Simulation summary

According to rigid-ion Morse (force field), MgNiO2 (space group Pmmm) has a volume of 9.4 Å³/atom.
At the rVV10 level, Sn2TiS2Se4 (space group P-3m1) (remark: doubtful: the gap is so narrow that the bands may be crossed or inverted) shows a calculated band gap of 0.13 eV.
At the SCAN level, Ti2Ta2Ru (space group I4/mmm) (remark: doubtful: it includes the strain energy of another functional's geometry) shows a formation energy of -0.31 eV/atom.
At the GGA-PBEsol level, Cd2MnO3 (space group P6_3mc) (remark: not the ground state) shows a density of states within about 0.4 eV of the Fermi level of 0.149 states/eV per atom, a spin polarisation near the Fermi level of 65.67 %, a shear modulus (Hill average) of 17.38 GPa, a Young's modulus (Hill average) of 49.47 GPa, an elastic constant C11 of 130.0 GPa and an elastic constant C12 of 96.80 GPa.
According to r²SCAN, β-cristobalite SiO2 (space group I-42d) ([110], [001] shear strain component = +1.5%) (remark: without LO-TO splitting) has a highest zone-center phonon of 1138 cm-1. As measured, unstrained SiO2 (P42/mnm) has a highest zone-centre phonon of 966.2 cm⁻¹ (Raman).
At the LDA+SOC level, TiRh2Ni (space group P4/mmm) shows a density of states within about 0.2 eV of the Fermi level of 0.956 states/eV per atom.
According to r²SCAN, Ta2MoCN2 (space group Pm) has a formation energy of -0.78 eV/atom.
According to GGA-PBEsol, A15 Mo3Ir (under uniaxial strain of +1% in the [111] direction) has a lowest optical phonon at the zone centre (negative if imaginary) of 87.11 cm⁻¹.
According to HSE, ZrRh2Au (space group P4/mmm) has a formation energy of -0.81 eV/atom.
At the TASK level, ordered Sc0.25In0.5Al0.25N (space group Cmmm) shows an electron effective mass of 0.19 m_e.
According to MS-B86bl, TiTaMo2Ge2 (space group P4mm) has a density of states within about 0.2 eV of the Fermi level of 0.722 states/eV per atom.
At the HSE level, Zn2AsBr (space group I-42d) shows a calculated band gap of 2.17 eV.